PET-OMat-S (machine-learned potential) gives Sc₆In₃PN₂ (C2/m) a volume of 18.9 Å³ per atom.

mBEEF predicts that Rb₅CuO₂Te (P4/mmm) has a formation energy of -1.20 eV per atom.

HSE06+D3(BJ) gives silicon disulfide (P4₂/nmc) (constrained to the GeS₂ lattice) a calculated band gap of 2.62 eV.

DFT (r2SCAN) gives Mn2YBiO6 (R3) (on the lattice of Mg2YBiO6) a largest spin moment on one atom of 3.931 μB.

hybrid DFT (HSE06) predicts that Ba₄Se₂STe (Pmmm) has a volume of 37.4 Å³ per atom.

As measured, unstrained Mn2CoIn (F-43m) has a = 6.142 Å (polycrystal, powder XRD). DFT (r2SCAN) predicts that Mn₂CoIn (F-43m) (-0.5% isotropic strain within the (111) plane) (remark: not the ground state) has a lattice constant a of 6.156 Å, a density of 8.077 g/cm³, a mean distance to the nearest neighbour of 2.658 Å, a shortest distance from In to its first shell of neighbours of 2.664 Å, a longest distance from In to its first shell of neighbours of 2.671 Å and a strain normal to the (111) plane of 0.310 %.

hybrid DFT (HSE06) gives anti-NiAs-type niobium nitride ((11-20) plane strained biaxially by +1%, remaining dimensions unchanged) a density of states within about 0.2 eV of the Fermi level of 0.129 states/eV per atom, an energy relative to the unstrained cell of 5.414 meV/atom and a mean in-plane stress, positive in tension of 8.195 GPa.

DFT (r2SCAN) gives CuSn2 (Fm-3m) (remark: without LO-TO splitting) a highest zone-center phonon frequency of 128 cm⁻¹.

r2SCAN-L gives Sc₂AgSn (Fm-3m) a formation energy of -0.44 eV per atom.

MS0 predicts that Ba₂CuAgO₈ (P1) has a volume of 15.4 Å³ per atom.

DFT (PBEsol) predicts that LuFCl₂ (C2/c) (pressure: 16 GPa) has a volume of 16.0 Å³ per atom.

DFT (PBEsol) gives Ba₂RuSnO₆ (P4/mmm) an elastic constant C33 of 290.6 GPa, an elastic constant C44 of 90.99 GPa, a Poisson's ratio (Hill average) of 0.258, a longitudinal speed of sound in a polycrystal of 6.196 km/s, a transverse speed of sound in a polycrystal of 3.540 km/s and an elastic Debye temperature of 494.9 K.

DFT (r2SCAN) predicts that Ca₈Cd₃Ag (P422) (constrained to the Ca₈Zn₃Ag lattice) (remark: without LO-TO splitting) has a highest zone-center phonon frequency of 181 cm⁻¹.

r2SCAN+D3(BJ)-ATM predicts that LaLuCu₂O₂Te₂ (P4mm) (remark: without LO-TO splitting) has a highest zone-center phonon frequency of 460 cm⁻¹.

r2SCAN+D3(BJ) predicts that ZrTa₃Si₄Te₄ (I4mm) (+2.4% isotropic strain within the (001) plane) (remark: without LO-TO splitting) has a highest zone-center phonon frequency of 390 cm⁻¹.

When CuAlSe2 (chalcopyrite, I-42d) is measured, the band gap is 2.67 eV. TASK gives copper aluminum diselenide (R3m) a calculated smallest direct gap of 0.479 eV.